Formula  Symmetry  Case  Theory  Result  measured
Rb<sub>2</sub>FeSe<sub>2</sub>  Ibam, No. 72  -  HSE06  formation energy -1.05 eV/atom  -
Hf<sub>2</sub>Nb<sub>2</sub>WC<sub>5</sub>  R3m, No. 160  +0.8% biaxial strain parallel to (0001)  HSE06  volume 11.5 Å³/atom  -
Ti<sub>2</sub>Al<sub>7</sub>  Fmmm, No. 69  -  r2SCAN  density of states within about 0.2 eV of the Fermi level 0.469 states/eV per atom  -
SrSnO3  R-3  -  rigid-ion Morse (force field)  volume 14.8 Å³/atom  SrSnO3 (Pnma): volume 13.07 Å³/atom (diffraction)